{"formula": "rock-salt scandium arsenide", "sg": "Fm-3m, cubic", "xc": "SevenNet-0 (machine-learned potential)", "cell volume per atom [Å³/atom]": 20.7, "observed": "volume = 20.39 Å³/atom (diffraction)"}
{"formula": "orthorhombic BaAg2SnS4 (barium silver tin sulfide)", "sg": "I222, orthorhombic", "case": "biaxially strained by +1% in the (001) plane", "xc": "r²SCAN", "cell volume per atom [Å³/atom]": 25.6, "observed": "unstrained BaAg2SnS4 (I222): volume = 24.78 Å³/atom (diffraction)"}